Task: estimate the mBJ result for YScN2 (C2/m).
Answer: computed band-gap energy 1.0 eV

Task: estimate the GLLB-SC result for a nanosheet of In3GaSe3S (+2.4% biaxial strain in its plane).
Answer: computed band-gap energy 2.6 eV

Q: What does PBE give for K2PbSnBr6 (P4/mmm, No. 123) (on the lattice of K2PbSnI6)?
A: The computed band-gap energy is 1.6 eV.

Task: estimate the HSE06@PBE result for MgCd4ZnS6 (P3m1, No. 156) (+1.2% biaxial strain in the (10-10) plane).
Answer: computed band-gap energy 2.2 eV

Q: What does LAK give for Bh CoPt (P-6m2) (at 4 GPa)?
A: The computed band-gap energy is 0.0 eV.
Experimentally, CoPt (P4/mmm) at ambient pressure has a band gap of 0 eV (metallic, no gap).

Task: estimate the HSE06 result for chalcopyrite CuAlTe2.
Answer: computed band-gap energy 2.0 eV
As measured, it has a band gap of 2.06 eV (approximate).

Task: estimate the LAK result for a nanosheet of BiSb3Te6.
Answer: computed band-gap energy 1.0 eV

Task: estimate the SCAN result for SrI2 (Pnma, No. 62).
Answer: computed band-gap energy 4.3 eV

Q: What does HSE06@PBE give for ZrNF (F-43m, No. 216) (+1% uniaxial strain along [001])?
A: The computed band-gap energy is 4.8 eV.

Q: What does PBE give for Li2TaNbO6 (R3, No. 146)?
A: The computed band-gap energy is 3.5 eV.

Task: estimate the PBEsol result for Hf3Ru3As2P (P-6, No. 174) (-1.5% biaxial strain in the (11-20) plane).
Answer: computed band-gap energy 0.0 eV

Q: What does PBE give for a nanosheet of WMoO6 (+0.8% biaxial strain in its plane)?
A: The computed band-gap energy is 1.4 eV.

Task: estimate the WC result for CoPtMnNi (P4mm, No. 99).
Answer: computed band-gap energy 0.0 eV

Task: estimate the HSE06 result for Ba3In2O6 (I4/mmm, No. 139) (+1.2% uniaxial strain along [001]).
Answer: computed band-gap energy 2.3 eV
Experimentally, unstrained Ba3In2O6 (tetragonal, I4/mmm) has a band gap of 2.8 eV (powder).

Task: estimate the HSE06@PBE result for Zn4S3Se (P3m1, No. 156).
Answer: computed band-gap energy 2.7 eV

Q: What does PBE0@PBE give for HfZrS4 (Pc, No. 7)?
A: The computed band-gap energy is 2.2 eV.

Q: What does r²SCAN+rVV10 give for Sn2SSe (Pmn21, No. 31)?
A: The computed band-gap energy is 0.9 eV.

Task: estimate the PBE+SOC result for a nanosheet of ZrWSe4.
Answer: computed band-gap energy 0.0 eV

Q: What does PBE give for LiGe3P3 (Pmc21, No. 26)?
A: The computed band-gap energy is 0.8 eV.

Task: estimate the r²SCANh result for KRbInNaCl6 (F-43m, No. 216) (on the lattice of KRbInCuCl6).
Answer: computed band-gap energy 4.9 eV

Task: estimate the GW (G0W0 from PBE) result for CaCO3 (Ama2, No. 40) (at 2.5 GPa).
Answer: computed band-gap energy 7.5 eV

Q: What does GLLB-SC give for HfZr3O8 (Pmm2, No. 25) (+0.8% biaxial strain in the (100) plane)?
A: The computed band-gap energy is 7.3 eV.

Task: estimate the HSE06 result for delafossite CuInO2 (R-3m).
Answer: computed band-gap energy 1.5 eV

Q: What does HSE06@PBE give for AlB5N6 (R3, No. 146)?
A: The computed band-gap energy is 6.6 eV.